Within DFT (PBEsol), tetragonal SiGe (I-4m2) (-0.8% biaxial strain in the (001) plane) is found to have a lattice parameter a of 3.891 angstrom, a unit cell dimension c of 16.72 angstrom, a density ρ of 3.964 g/cc, a ⟨d<sub>NN</sub>⟩ of 2.383 angstrom, a shortest center-to-vertex distance in the Si coordination polyhedron of 2.363 angstrom and a longest Si bond length in the first coordination shell of 2.391 angstrom. B1 TiC was studied in RPBE, where its density of states within about 0.2 eV of the Fermi energy equals 0.150 states/eV per atom and its Fermi-surface average of v<sub>F</sub> equals 5.736 10⁵ m/s. Within PBE+rVV10L, fcc Mo is found to have a cell volume per atom of 15.9 A^3/atom. As measured, Mo (Im-3m) has a volume of 15.57 Å³/atom (diffraction). tetragonal ZrFe<sub>2</sub>Si<sub>2</sub> (I4/mmm) (+2.4% biaxial strain in the (001) plane, other dimensions held) was studied in MACE-MPA-0 (machine-learned potential), where its ΔE vs. the undeformed cell equals 16.03 meV atom⁻¹ and its average in-plane stress (tensile positive) equals 7.396 GPa. Within PBE+D3(BJ), trigonal TiSSe (P3m1) is found to have a density of states within about 0.2 eV of the Fermi energy of 0.251 states/eV per atom and a Fermi-surface average of v<sub>F</sub> of 3.682 10⁵ m/s. Within DFT (PBEsol), orthorhombic Sn<sub>2</sub>Au<sub>3</sub>Co<sub>3</sub> (Amm2) (-2% uniaxial strain along [100]) is found to have a lattice parameter a of 3.997 angstrom, a unit cell dimension b of 5.659 angstrom, a unit cell dimension c of 11.48 angstrom, a density ρ of 12.85 g/cc, a ⟨d<sub>NN</sub>⟩ of 2.574 angstrom and a shortest center-to-vertex distance in the Sn coordination polyhedron of 2.613 angstrom. vacancy-ordered double perovskite SnRb<sub>2</sub>Br<sub>6</sub> (-0.75% biaxial strain in the (001) plane) was studied in r2SCAN meta-GGA, where its electron effective mass m* equals 0.36 m_e. tetragonal TaTiBa<sub>2</sub>O<sub>6</sub> (P4/mmm) was studied in DFT (PBE), where its density of states within about 0.2 eV of the Fermi energy equals 0.235 states/eV per atom.